Calculated properties

| formula | space group | system | functional | remark | result | measured |
|---|---|---|---|---|---|---|
| SrAu2Cu | No. 166 | silver-for-copper substitution (Ag_Cu), 1/8 substitution | DFT (r2SCAN) | - | density of states within about 0.4 eV of the Fermi level 0.267 states/eV per atom | - |
| β-YF3-type gadolinium fluoride | - | (010) surface, film thickness 10.4 Å | DFT (r2SCAN) | - | surface energy 0.66 J/m² | - |
| MnPt2Cu5 | No. 55 | - | r2SCAN+rVV10 | - | density of states within about 0.4 eV of the Fermi level 0.298 states/eV per atom; largest spin moment on one atom 4.071 μB | - |
| ScTiNi4Ga2 | No. 187 | - | hybrid DFT (HSE06) | - | density of states within about 0.4 eV of the Fermi level 0.478 states/eV per atom | - |
| PtAg | No. 164 | (10-11) surface, film thickness 9.3 Å | DFT (r2SCAN) | - | mean distance to the nearest neighbour 2.723 Å; distance between the film's outermost nuclei 9.214 Å; shortest distance between two atoms 2.671 Å | - |
| SrAuBi | No. 187 | (11-20) surface, film thickness 11.9 Å | DFT-PBEsol | - | surface energy 0.63 J/m² | - |
| RuRhAl2 | Fm-3m | (110) surface, 10.5 Å film | DFT (r2SCAN) | - | mean distance to the nearest neighbour 2.554 Å; distance between the film's outermost nuclei 8.376 Å; shortest distance between two atoms 2.536 Å | - |
| Ca4Co3NiO4 | No. 69 | - | hybrid DFT (HSE06) | doubtful: it includes the strain energy of another functional's geometry | energy of mixing from CaNiO and CaCoO in the P42/mmc structure 40.02 meV/atom | - |
| ScHfAu4 | No. 12 | - | PET-OMat-S (machine-learned potential) | - | shear modulus (Hill average) 55.11 GPa; Young's modulus (Hill average) 145.5 GPa; Poisson's ratio (Hill average) 0.321; longitudinal speed of sound in a polycrystal 3.729 km/s; transverse speed of sound in a polycrystal 1.917 km/s; elastic Debye temperature 240.9 K | - |
| LaZnSi | No. 194 | (11-20) surface, film thickness 4.2 Å | DFT-PBEsol | - | work function 3.36 eV | - |
| calcium stannate | No. 14 | neutral calcium-site vacancy (V_Ca), calculated in a cell of 40 atoms | hybrid DFT (HSE06) | - | theoretical widest gap near the Fermi level 2.415 eV; theoretical gap between filled and empty levels 0.409 eV; net spin moment of the cell 2 μB; largest spin moment on one atom 0.673 μB | undoped CaSnO3 (orthorhombic perovskite): band gap = 4.4 eV |
| CrNi5 | P-62m | (10-10) surface, 3.7 Å film | DFT-PBEsol | - | net magnetic moment 0.62 μB per atom | - |
| HfAg4Zn5 | No. 123 | (110) surface, film thickness 6.5 Å | DFT (r2SCAN) | - | density of states within about 0.2 eV of the Fermi level 0.432 states/eV per atom | - |
| Co2Cu2Al3 | No. 8 | neutral cobalt-on-aluminum antisite defect (Co_Al) (next to 2 Al, 5 Co and 3 Cu), relative to the pure elements, supercell of 35 atoms | hybrid DFT (HSE06) | doubtful: it includes the strain energy of another functional's geometry | formation energy 0.01 eV | - |
| Mg4ScZn5 | No. 123 | (110) surface, film thickness 4.6 Å | DFT-PBEsol | doubtful: the cells may differ in a second way, such as a distortion that only some of them made, so their differences needn't come from the stated change | surface energy 0.89 J/m² | - |
| ordered Mo0.5W0.5PdPt | No. 25 | - | DFT (r2SCAN) | - | density 16.26 g/cm³; mean distance to the nearest neighbour 2.727 Å; lattice constant a 2.766 Å; lattice constant b 3.948 Å; lattice constant c 16.51 Å; mean distance from Pt to its 12 nearest neighbours 2.770 Å | - |
| Sc2Pd2Sn | R-3m | neutral Sc-on-Pd antisite, 35-atom cell | DFT-PBEsol | - | density of states within about 0.4 eV of the Fermi level 0.498 states/eV per atom | - |
| Ca2Ir2InSn3 | No. 8 | neutral calcium-site vacancy (V_Ca) (next to 3 In, 3 Ir and 7 Sn), calculated in a cell of 32 atoms | HSE12 | - | density of states within about 0.4 eV of the Fermi level 0.332 states/eV per atom | - |
| NaCNS | Pnma | P substituting for S, 1 in 8 | r2SCAN+D3(BJ) | - | net spin moment of the cell 1 μB; largest spin moment on one atom 0.196 μB | - |
| InAl2N3 | No. 31 | - | hybrid DFT (HSE06) | - | theoretical band gap 2.53 eV | - |
| Au2HgSiSTe2Se | No. 8 | - | hybrid DFT (HSE06) | doubtful: it includes the strain energy of another functional's geometry | energy of mixing from Au2HgSiSSe3 and Au2HgSiSTe3 in the Cm structure 4.946 meV/atom | - |
| Tl2Hg3Se4 | C2/c | neutral Hg-on-Tl antisite, 36-atom cell | hybrid DFT (HSE06) | doubtful: a missing or small moment may come from starting with too little spin, or none | theoretical widest gap near the Fermi level 1.090 eV; theoretical gap between filled and empty levels 0.000 eV | undoped Tl2Hg3Se4 (C2/c): optical gap = 1.57 eV (at an unstated temperature) |
| HfAuCu4 | No. 216 | - | r2SCAN-L | - | density of states within about 0.4 eV of the Fermi level 0.426 states/eV per atom | - |
| Mn2FeGeN | No. 140 | - | DFT (r2SCAN) | doubtful: a missing or small moment may come from starting with too little spin, or none | volume 10.2 Å³ per atom | - |